Calculated properties

r2SCAN predicts that Mg₂SrBaSi₂ [#99] has an atomic volume of 27.1 Å³ per atom.

TM gives CuAg₄CoW₂ [#123] a density of electronic states g(E) within roughly 0.2 eV on either side of the Fermi level of 1.082 states/eV per atom.

LDA predicts that Pd₂HfCd [#225] has an atomic volume of 16.4 Å³ per atom.

PBEsol predicts that SnMnTl₄F₁₂ [#166] (under 8 GPa pressure) has a calculated band gap of 1.41 eV.

r2SCAN+SOC gives AlFe [#221] ([001]–[110] shear strain: +1.5%) a calculated band gap of 0.00 eV. Experiment gives unstrained AlFe (Pm-3m) a band gap of 0 eV (metallic, no gap).

r2SCAN predicts that TiHf₂Ge [#63] has a D_calc of 10.73 g/cm^3, an average nearest-neighbour interatomic distance of 2.864 Å, a cell length a of 6.137 Å, a unit cell dimension b of 10.05 Å, a length of lattice vector c of 4.789 Å and a ⟨dNN⟩ (Hf site, 12-fold coordination) of 2.979 Å.

PBEsol predicts that ZnBa [#62] (remark: doubtful) has an atomic volume of 33.1 Å³ per atom.

SevenNet-0 (machine-learned potential) gives Ba₅As₂OSe [#123] a bulk modulus of 27 GPa.